DFT results

PBEsol run on yavapaiite-type MoBaP₂O₈ (remark: doubtful) finished: density of states N(E) averaged over approximately EF ± 0.4 eV = 0.244 states/eV per atom, near-EF spin polarization = 99.21 %, highest spin moment of any atom = 1.665 Bohr magnetons; vs observed: ordered moment = 1.42 μB (for Mo, with a calculated covalent form factor, at 1.5 K, by neutron diffraction, on a powder)
rev-vdW-DF2 run on CrSbS3 (P3m1) finished: atomic volume = 22.5 A^3/atom
GFN1-xTB (tight binding) run on 3R-MoS₂ (R3m), under 6 GPa pressure finished: lowest zone-center optical phonon frequency (negative if imaginary) = 255.2 cm^-1
Stillinger-Weber (force field) run on Hg₆S₅Se (P4̄m2) finished: atomic volume = 25.6 A^3/atom